Simulation summary

Formula	Space group	Theory	Calculated largest energy gap near the Fermi level [eV]	Calculated E_LUMO − E_HOMO [eV]	expt.
Rb₂ZrCl₄Br₂	No. 12	B1WC	4.360	4.360	Rb2ZrCl4Br2 (alloy, Fm-3m): optical gap = 3.78 eV (optical band gap)